BiAsO3 in P2_1/c
functional: DFT-r2SCAN
electronic contribution to the dielectric constant: 4.72

SrAlNbO5 in C2/c
functional: DFT-r2SCAN
crystallographic density D_x: 4.49 g/cm3
ΔE vs. competing phases: 21 meV per atom
cohesive energy E_c: 6.47 eV per atom

NiSn in P6_3/mmc
functional: DFT-r2SCAN
compression modulus: 126 GPa

ZnGaGeN3 in P2_1
functional: DFT-HSE06
theoretical energy gap: 2.92 eV
experimental value: ZnGaGeN3 (alloy, P63mc): band gap = 3.03 eV (diffuse reflectance)

Mo2TcC in R-3m, spin-orbit: if heavy
functional: DFT-r2SCAN
r2SCAN logarithmically averaged phonon energy ħω_log, with the spin-orbit coupling correction if any: 13.8 meV
clean-limit λ_L (r2SCAN, SOC-corrected where applicable): 53 nm
clean-limit coherence length (r2SCAN, with any SOC correction): 15 nm
relative spread of the superconducting gap over the Fermi surface (r2SCAN, with any SOC correction): 30 %
λ⟨ω²⟩ (r2SCAN, with any SOC correction): 560 meV²

TaReB in Ima2, (112) surface
functional: DFT-r2SCAN
surface energy γ: 3.01 J m-2

SiC2 in Pbam
functional: r2SCAN+rVV10
compression modulus: 235 GPa

CdGa2SiN4 in R-3, (10-11) slab
functional: DFT-r2SCAN
surface energy γ: 1.08 J m-2

ErMg2SeS2 in P-3m1
functional: DFT-r2SCAN
crystallographic density D_x: 5.12 g/cm3
ΔE vs. competing phases: 87 meV per atom
N(E_F): 0.19 per eV per atom

NaAlF4 in Cmcm
functional: r2SCAN+rVV10
remark: without LO-TO splitting
maximum zone-center phonon frequency (no LO-TO splitting): 695 cm⁻¹

B4AsP3 in I-42m
functional: DFT-r2SCAN
theoretical energy gap: 1.38 eV

Pd4CuH4 in I4/m
functional: DFT-PBEsol
crystallographic density D_x: 10.21 g/cm3
ΔE vs. competing phases: 24 meV per atom
N(E_F): 0.25 per eV per atom

NaC6 in P6/mmm
functional: r2SCAN+rVV10
G: 94 GPa
Young's modulus (Y): 228 GPa

SeS in P3_221
functional: r2SCAN+D4
volume: 26.4 Å3/atom

In3Se4 in R-3m
functional: anisotropic Eliashberg theory in r2SCAN
anisotropic Eliashberg T_c (r2SCAN): 2.0 K

CdAs in Pbca, temperature: 900, bands: hse06, carriers: electrons, doping: 19
functional: strained cells' stresses (r2SCAN+rVV10)
input longitudinal modulus for the AMSET calculation: 98 GPa

In2MoS2 in P63/mmc
functional: vdW-DF-cx
ΔE_f: -0.52 eV per atom

KGeAs in P6_3mc
functional: r2SCAN+rVV10
G: 25 GPa
Young's modulus (Y): 61 GPa

ordered Ga1.5Al0.5O3 in R-3
functional: DFT-HSE06
ΔE_f: -2.23 eV per atom

LiMn3Ge2Te6 in R-3m
functional: DFT-r2SCAN
crystallographic density D_x: 5.96 g/cm3
ΔE vs. competing phases: 60 meV per atom
cohesive energy E_c: 3.14 eV per atom
N(E_F): 0.23 per eV per atom

ScPSe4 in C2/m
functional: HSEsol
theoretical energy gap: 1.54 eV

Ba2Zn2BrF7 in P2_1/m, (001) slab
functional: DFT-r2SCAN
surface energy γ: 0.41 J m-2

MgBe3NOF9 in P3c1
functional: r2SCAN+rVV10
magnetization M: 0.00 μB per atom

Y4BS3 in I4/mmm
functional: DFT-PBEsol
crystallographic density D_x: 4.80 g/cm3
ΔE vs. competing phases: 32 meV per atom
N(E_F): 0.23 per eV per atom

Rb4Pb3Ge in P-43n, temperature: 300
functional: Boltzmann equation in PET-MAD, on a structure that the potential relaxed and DFT didn't
average lattice thermal conductivity at 300 K from the Boltzmann transport equation with a machine-learned potential: 0.21 W m⁻¹ K⁻¹
κ_L along the highest-κ_L direction (BTE, MLIP, 300 K): 0.21 W m⁻¹ K⁻¹
lowest directional lattice thermal conductivity at 300 K from the Boltzmann transport equation with a machine-learning interatomic potential: 0.21 W m⁻¹ K⁻¹
ratio of maximum to minimum directional lattice thermal conductivity at 300 K from the Boltzmann transport equation with a machine learning interatomic potential: 1.00
average isotopically pure lattice thermal conductivity at 300 K (BTE, machine-learning potential): 0.21 W m⁻¹ K⁻¹
mode-averaged relative phonon linewidth ⟨Γ/ω⟩ (MLFF + BTE, 300 K): 5.59 %

K2SnTe3 in Cmcm
functional: DFT-r2SCAN
ΔE_f: -0.72 eV per atom

AcCd2Ga2 in I4/mmm, spin-orbit: if heavy
functional: Ziman's formula (on r2SCAN's electron-phonon coupling, with PBEsol's spin-orbit correction)
r2SCAN phonon-limited temperature coefficient of resistivity α at 300 K with any correction for spin-orbit coupling: 0.349 % per K

Ga3AsS3 in Pmm2
functional: DFT-r2SCAN
volume: 22.6 Å3/atom

SnSiSe4 in I-4
functional: DFT-r2SCAN
volume: 29.6 Å3/atom

ZnGa2GeP4 in I-42m, temperature: 300
functional: DFT-PBEsol
κ_L along the c axis at 300 K from the phonon BTE with PBEsol: 55.41 W m⁻¹ K⁻¹

NH4PbF3 in R3c
functional: optB86b-vdW
volume: 11.6 Å3/atom

CaPtAuRhO6 in P2/m
functional: DFT-r2SCAN
G: 64 GPa
Young's modulus (Y): 172 GPa